First-principles data

tetragonal NbFe2P2 (I4/mmm)
functional: r²SCAN
calculated band gap: 0.00 eV

β-Ni3Sb
functional: r²SCAN
formation energy: -0.06 eV/atom
experimental value: Ni3Sb (δ, Pmmn): formation enthalpy -75.3 kJ/mol

orthorhombic Mg2NbNi2As3 (Imm2)
functional: r²SCAN
volume: 16.6 Å³/atom

monoclinic Cs2KMnO4 (P21/m)
functional: r2SCAN+U
calculated least direct gap: 2.43 eV

orthorhombic HgTe (Pnma)
functional: HSE06
calculated band gap: 1.33 eV
experimental value: HgTe (F-43m): band gap 0 eV (a semimetal, at an unstated temperature)

triclinic InTeF7 (P-1)
functional: r2SCAN+rVV10
barrier to sliding: 11.64 meV/Å²
barrier to sliding, at the harder gap if there are two: 11.64 meV/Å²

orthorhombic NCl3 (Cmc21)
functional: HSE06+D3
calculated least direct gap: 3.30 eV
density: 2.01 g/cm³
experimental value: NCl3 (Pnma): density 2.05 g/cm³ (single crystal, measured density)

Cs7Mn2F11 (I4/mmm)
functional: r2SCAN+U
magnetic moment: 0.00 μB/atom

CuMn2O4 (Imma)
functional: r2SCAN+rVV10
calculated least direct gap: 0.79 eV

monoclinic Na3Mn4O8 (C2/m)
functional: r²SCAN
formation energy: -2.07 eV/atom

rhombohedral V4C3 (R-3m)
functional: r²SCAN
magnetic moment: 0.00 μB/atom

rhombohedral BaSrScNbO6 (R3)
functional: HSE06
calculated least direct gap: 4.46 eV
density: 5.65 g/cm³
energy above competing phases: 12 meV/atom